UN (Fm-3m): calculated and measured properties

Cohesive energy. Calculations give 7.06 eV/atom with PBE, 6.95 eV/atom with r²SCAN+rVV10 and 6.64 eV/atom with r2SCAN. Experiment gives 6.68 eV per atom (cubic, atomization enthalpy at 298 K, thermochemical cycle) and 1286 kJ/mol, or 6.664 eV per atom (heats of formation).

Shear modulus. Calculations give 66.5 GPa with LDA, 70.13 GPa with PBEsol and 71.52 GPa with MACE-MPA-0 (machine-learned potential). Experiment gives 101 GPa (NaCl type), 97 GPa and 109 GPa (polycrystal, ultrasonic pulse-echo).

Transverse speed of sound. Calculations give 2.22 km/s with MACE-MPA-0 (machine-learned potential), 2.16 km/s with PBEsol and 2.087 km/s with LDA. In the lab it is 2.75 km/s (polycrystal, ultrasonic pulse-echo).